Simulation summary

Crystal	Space group	System	Method	Remark	Volume [Å³ per atom]	measured
HfPbSi2CGe3	Cm	-	MACE-MPA-0 (machine-learned potential)	-	20.6	-
monoclinic Ca₃AlGa₂Si₂TaO₁₄	#5	-	PBE0	-	12.2	-
orthorhombic titanium germanide TiGe	#71	-	r2SCAN	-	17.7	-
CaC2-III	C2/m	-	PET-MAD-S 1.6+D3(BJ) (machine-learned potential)	-	16.2	CaC2 (P-1): volume 16.32 Å³/atom (diffraction)
TiRuCu4	F-43m	-	WC	-	12.5	-
orthorhombic InAl₂BP₄	#38	-	BEEF-vdW	-	19.8	-
tetragonal sodium magnesium phosphide NaMgP	#129	-	SCAN+rVV10	-	20.8	-
tetragonal yttrium ruthenium silver carbide Y₂RuAgC	#123	-	HISS	-	19.1	-
Fe2P-type Pd₂Ge	-	-	HSE06	-	14.9	-
zinc-blende ZnTe	-	-1% biaxial strain parallel to (001)	PBEsol	-	27.6	unstrained ZnTe (F-43m): volume 28.22 Å³/atom (diffraction)
rhombohedral barium bismuth niobium oxide Ba₂BiNbO₆	#148	-	HSE06	-	15.6	-
cubic ordered MgS₀.₂₅Se₀.₇₅	#221	+0.8% [110] uniaxial strain	PET-OMAD-S (machine-learned potential)	-	19.6	-
tetragonal intermetallic CaZnGa₃	#119	-	r2SCAN+SOC	-	19.1	-
monoclinic Na₂H₂ClF₃	#6	+1.5% biaxial strain parallel to (001)	r2SCAN	-	14.3	-
hexagonal rubidium aluminum silicide RbAlSi	#194	-	LDA	-	28.6	-
HfZrAg	P4/nmm	-	HSE06	-	21.1	-
tetragonal magnesium rhodium nickel carbide MgRh₂NiC	#123	-	OFR2	-	12.3	-
tetragonal intermetallic Ir₃Ga₂Al	#123	+0.75% biaxial strain parallel to (001)	TM	-	13.7	-
monoclinic Au₂HgSiS₃Te	#8	+0.75% biaxial strain parallel to (001)	PBEsol	-	23.7	-
rhombohedral ordered In₀.₅GaAl₀.₅O₃	#148	+0.75% biaxial strain parallel to (0001)	r2SCAN	-	10.6	-
tetragonal ordered MgSe₀.₅Te₀.₅	#122	pressure: 3 GPa	PBEsol	-	27.7	-
rhombohedral ordered BeMgSe₁.₅Te₀.₅	#160	+2% [11̄00] uniaxial strain	r2SCAN	-	23.4	-
GeTe	P63/mmc	-	r2SCAN	-	27.2	GeTe (Fm-3m): volume 26.81 Å³/atom (diffraction)
tetragonal potassium strontium tin telluride K₂SrSnTe₄	#121	+1.5% [100] uniaxial strain	LDA	-	33.5	-
rhombohedral silver rhodium sulfide AgRhS₂	#166	-	PBEsol	-	18.8	-
zincblende MgSe	-	-	PBEsol	-	26.1	-
orthorhombic SrMgZn₂H₄F₄	#65	-	HSE06	-	12.2	-
monoclinic Cd₄Zn₂Se₅Te	#8	-	HSE06	-	28.0	-
trigonal intermetallic Fe₂CoIr₆	#162	-	r2SCAN	doubtful	13.5	-
rhombohedral lithium nickel oxide Li₂NiO₂	#166	-	PBEsol	-	10.2	Li2NiO2 (Immm): volume 9.39 Å³/atom (diffraction)
monoclinic ordered In₀.₇₅Al₀.₂₅Sb	#6	-	PET-OMat-S+D3(BJ) (machine-learned potential)	-	33.5	-
RbScO2	P4/nmm	-	r2SCAN-L	-	17.5	RbScO2 (P63/mmc): volume 14.63 Å³/atom (diffraction)